Computed values

| Compound | Symmetry | System | Theory | Remark | Result | experiment |
|---|---|---|---|---|---|---|
| orthorhombic Ga3 Hf1 Nb3 Ti3 Zr2 | Cmm2 | - | LAK | doubtful: it includes the strain energy of another functional's geometry | formation energy -0.24 eV per atom | - |
| AlIn3P3Sb | Pm | -2.4% uniaxial strain along [100] | PBE0 | - | calculated smallest direct gap 1.652 eV | - |
| hexagonal C1 Ca1 F1 O3 Rb1 | P-6m2 | - | r2SCAN | - | volume 15.0 Å³ per atom | C1 Ca1 F1 O3 Rb1 (P-62m): volume = 15.51 Å³/atom (293 K, diffraction) |
| rhombohedral Cr1 Fe3 Zr2 | R-3m | - | HSE06 | not the ground state; doubtful | volume 16.7 Å³ per atom | - |